First-principles data

At the PET-OMAD-S (machine-learned potential) level, the (101) facet of tetragonal intermetallic Mg2Pd (space group I4/mcm) (8.4 Å film) shows a γ_surf of 1.04 J m⁻².

According to DFT-HSE06, a neutral Ga vacancy defect (VGa) in rhombohedral In3Ga3WO12 (indium gallium tungsten oxide) (space group R3) (38-atom cell) has a mean outward NN displacement Δr around the defect of 0.288 Å and a maximum change in position of a host atom of 0.721 Å.

According to DFT-r2SCAN, W substituting for Mo (site 2 of 4) in Mo9Pt2Ag (space group P2/m) (1 in 18) has a unit-cell parameter a of 5.600 Å, a unit-cell parameter b of 3.951 Å, a c lattice constant of 8.857 Å, a doped-site bond distance d_avg, averaged over the 12 nearest neighbours of 2.802 Å and a ΔV_atom/V_atom of 0.080 %.

According to vdW-DF-cx+SOC, the (11-20) facet of rhombohedral CsCeS2 (cesium cerium sulfide) (space group R-3m) (4.2 Å film) (remark: doubtful: it includes the strain energy of another functional's geometry) has a γ_surf of 0.59 J m⁻².

According to DFT-HSE06, a (010) film of MgOsO4 (about 13 Å thick ({110} on the underlying tetragonal axes), with S for the outermost O) has a magnetization M of 0.12 Bohr magnetons per atom.

According to DFT-r2SCAN, As substituting for Se in NaHSe (space group Ama2) (1 in 16) (remark: doubtful: the result may have an error that comes from the set-up or the analysis) has a maximum local spin moment of 0.095 Bohr magnetons.

When BiInO3 (Pna21) is measured, the volume is 13.99 Å³/atom (diffraction). At the DFT-r2SCAN level, orthorhombic perovskite BiInO3 (space group Pna21) shows a cell volume per atom of 14.2 Å³ per atom.

According to HSE06+D3, monoclinic Sc2BiSbTe6 (space group Cm) has a unit-cell parameter a of 20.87 Å, a unit-cell parameter b of 4.181 Å, a c lattice constant of 7.444 Å, a calculated density of 6.101 g/cc, a mean nearest-neighbor separation of 2.909 Å and a ∠(a, c) of the conventional cell of 96.17 degrees.

At the DFT-PBEsol level, CaNiSi2 (space group Cmcm) shows an E_form of -0.66 eV per atom.

At the DFT-r2SCAN level, the (110) facet of CsCl-type ThSe (10.2 Å film) shows a γ_surf of 1.08 J m⁻².

According to r2SCAN+SOC, La substituting for Y (site 1 of 2) in Y3Sc2InN6 (space group C2/m) (1 in 9) (remark: doubtful: the cells may differ in a second way, such as a distortion that only some of them made, so their differences needn't come from the stated change) has a substitution energy E_sub of 1.78 eV.

At the DFT-r2SCAN level, monoclinic Fe2Nb2O7 (iron niobium oxide) (space group C2/m) shows a shortest nearest-neighbor distance of 1.829 Å.

According to DFT-PBEsol, the (110) facet of cubic Fr2NaAlCl6 (francium sodium aluminum chloride) (space group Fm-3m) (10.9 Å film) has a γ_surf of 0.23 J m⁻².

According to DFT-HSE06, tetragonal intermetallic Zr2PdGa (space group P4/mmm) has an average DOS within approximately ±0.2 eV of the Fermi level of 0.599 states/eV per atom.

According to DFT-PBEsol, an ultrathin sheet of monoclinic Hf2TaSn2Se10 (hafnium tantalum tin selenide) (space group C2/m) (1 layer) has a calculated bandgap energy of 0.00 eV.

According to optB88-vdW, the (100) surface of Sr2NiH5 (space group I4mm) (10.3 Å film) (remark: doubtful: it includes the strain energy of another functional's geometry) has a γ_surf of 0.94 J m⁻².